Calculated properties

According to LDA, B2 RuZr in Pm-3m has a calculated band gap of 0.0 eV.
At the HSE06 level, K2SrC2O6 in R-3m, no. 166 (constrained to the K2CaC2O6 lattice) shows a calculated band gap of 6.0 eV.
According to HSE06, LuBi2FeO6 in R-3 (at 20 GPa) has a calculated band gap of 0.0 eV.
At the HSE06@PBE level, Hg4SnGeSe8 in C2, no. 5 (+2.4% [010] uniaxial strain) shows a calculated band gap of 1.0 eV.
At the PBE+U level, ZrGe3O8 in Immm, no. 71 shows a calculated band gap of 1.5 eV.
At the B3PW91 level, SnCSi6 in P-42m, no. 111 shows a calculated band gap of 1.0 eV.
At the SCAN level, Ce2BiO2 in I4/mmm, no. 139 shows a calculated band gap of 0.0 eV.
At the PBE+D3(BJ) level, InGa3S4 in P3m1, no. 156 (constrained to the InGa3Se4 lattice) shows a calculated band gap of 0.6 eV.
At the RPBE level, cubic ZrO2 shows a calculated band gap of 3.4 eV. In experiments on it, the band gap is 5.8 eV (cubic fluorite, indirect).
At the PBE level, SrCaTi2O6 in P4/mmm, no. 123 (pressurized to 7.5 GPa) shows a calculated band gap of 1.9 eV.
According to PBE, InGa4P5 in R3m has a calculated band gap of 1.2 eV.
According to LDA, Ga2NAs in Pm, no. 6 has a calculated band gap of 0.0 eV.
At the HSE06@PBE level, TlBiS2 in R-3m (at 2 GPa) shows a calculated band gap of 0.7 eV. In experiments on TlBiS2 (R-3m) at ambient pressure, the band gap is 0.4 eV.
At the GW (G0W0 from PBE) level, w-AlN shows a calculated band gap of 5.7 eV. In the lab, it shows a band gap of 6.2 eV (adamantine, 300 K).
According to r²SCAN, anti-Ruddlesden-Popper Ca4P2O (constrained to the Ca4As2O lattice) has a calculated band gap of 1.7 eV.
According to PBE+D2, klockmannite CuSe in P63/mmc (at 10 GPa) has a calculated band gap of 0.0 eV.
At the PBE level, HfTiSe4 in P-4m2, no. 115 shows a calculated band gap of 0.0 eV.
At the PBE level, SnAu in P63/mmc shows a calculated band gap of 0.0 eV. Experimentally, SnAu (B8_1, P63/mmc) has a band gap of 0 eV (a metal, no gap).
At the PBE level, SnWS2Se2 in P-6m2 shows a calculated band gap of 0.0 eV.
At the GW (G0W0 from PBE) level, hexagonal LaCl3 in P63/m shows a calculated band gap of 7.1 eV. In experiments on it, the band gap is 7.0 eV.
According to HSE06@PBE, K2TaNbO6 in P4/mmm, no. 123 (sheared by +4.5% between the [110] and [001] axes) has a calculated band gap of 3.4 eV. When unstrained KTa0.5Nb0.5O3 (alloy) is measured, the band gap is 3.6 eV.
At the PBE level, 2H-GaSb (remark: doubtful: so small a gap may close between the k-points) shows a calculated band gap of 0.1 eV. Experiment gives GaSb (P63mc) a band gap of 0.84 eV (nanostructure, monochromated valence EELS onset).
At the PBE level, MoPt2 in Immm, no. 71 (+2.4% (001) biaxial strain) shows a calculated band gap of 0.0 eV.
At the r²SCAN level, ZnV2O6 in C2, no. 5 (remark: doubtful: this method may have relaxed the cell to another structure than the given one) shows a calculated band gap of 2.8 eV. In the lab, ZnV2O6 (C2/m) shows a band gap of 2.09 eV (powder, diffuse reflectance).